{"compound": "NaAc2OsSe6", "space_group": "Fm-3m, No. 225", "method": "MS1", "average volume per atom [Å³/atom]": 25}
{"compound": "SrCdSSe", "space_group": "R3m, No. 160", "method": "r2SCAN meta-GGA", "average volume per atom [Å³/atom]": 25}
{"compound": "palmierite-type Ba3Nb2O8", "method": "HSE06 hybrid DFT", "average volume per atom [Å³/atom]": 17, "observed": "volume 17.29 Å³/atom (diffraction)"}
{"compound": "LaLuAl2O6", "space_group": "P4/mmm, No. 123", "system": "at 12 GPa", "method": "DFT (PBEsol)", "average volume per atom [Å³/atom]": 10}
{"compound": "La4RhAg2In", "space_group": "R-3m, No. 166", "method": "r2SCAN meta-GGA", "average volume per atom [Å³/atom]": 27}
{"compound": "KGa6", "space_group": "Pm-3m, No. 221", "method": "PET-OMAD-S (machine-learned potential)", "average volume per atom [Å³/atom]": 31}
{"compound": "Mo3S5Se", "space_group": "R3, No. 146", "method": "rev-vdW-DF2", "average volume per atom [Å³/atom]": 19}
{"compound": "MgCdScN", "space_group": "P21/m, No. 11", "system": "Pm order with 56% unlike pairs", "method": "DFT (PBEsol)", "average volume per atom [Å³/atom]": 17}
{"compound": "Ta2W3", "space_group": "I4/mmm, No. 139", "method": "r²SCAN+SOC", "average volume per atom [Å³/atom]": 17}
{"compound": "NaScAs2O7", "space_group": "C2, No. 5", "system": "+2% biaxial strain in the (001) plane", "method": "HSE06 hybrid DFT", "average volume per atom [Å³/atom]": 13}
{"compound": "Ni3Au2Zn3", "space_group": "P-4m2", "system": "-1.5% uniaxial strain along [001]", "method": "CHGNet 0.3.0 (machine-learned potential)", "average volume per atom [Å³/atom]": 14}
{"compound": "Sc5Ag4Tl", "space_group": "P4/mmm", "method": "r2SCAN meta-GGA", "average volume per atom [Å³/atom]": 21}